Simulation summary

With r2SCAN+rVV10, we obtain for ReTcF₈ [P4/mmm, tetragonal] a volume of 12 Å³/atom.
Calculations on Ce₂Co₃Be [R-3m, rhombohedral] with DFT-PBE yield a volume of 15 Å³/atom.
Calculations on Gd₄Bi₃ [I-43d, cubic] with r2SCAN+rVV10 yield a volume of 30 Å³/atom.
With DFT-r2SCAN, we obtain for Cu4Mn5F18 [C2] a volume of 12 Å³/atom.
Calculations on NaLi₂Bi [Fm-3m, cubic] with DFT-r2SCAN yield a volume of 21 Å³/atom.
Calculations on CsRb₂Br₃ [P-3m1, trigonal] with DFT-r2SCAN yield a volume of 44 Å³/atom.
Calculations on Cs₂Cd₃Te₄ [Ibam, orthorhombic] with r2SCAN+rVV10 yield a volume of 38 Å³/atom. Experiment gives it a volume of 37.08 Å³/atom (diffraction).
Calculations on Na2RuNbO6 [C2/m] with r2SCAN+rVV10 yield a volume of 11 Å³/atom.
Calculations on InBr [Fm-3m] with r2SCAN+rVV10 yield a volume of 35 Å³/atom. In experiments on InBr (Cmcm), the volume is 32.67 Å³/atom (diffraction).
With DFT-HSE06, we obtain for RbLuW₂O₈ [P4/nnc, tetragonal] a volume of 15 Å³/atom.
Calculations on EuB₆ [Pm-3m, cubic] with DFT-r2SCAN yield a volume of 10 Å³/atom. Experiment gives EuB6 (Pm-3m) a volume of 10.51 Å³/atom (diffraction).
With r2SCAN+rVV10, we obtain for LaAlI [P-3m1, trigonal] a volume of 33 Å³/atom.
Calculations on β-Ga₂Se₃ with rev-vdW-DF2 yield a volume of 25 Å³/atom. Experimentally, it has a volume of 24.56 Å³/atom (diffraction).
Calculations on RaRu2O6 [P-31m] with DFT-r2SCAN yield a volume of 15 Å³/atom.
With DFT-PBE, we obtain for C14 YRu₂ a volume of 18 Å³/atom.
With r2SCAN+U, we obtain for LiFeIn₂O₅ [P3m1, trigonal] a volume of 11 Å³/atom.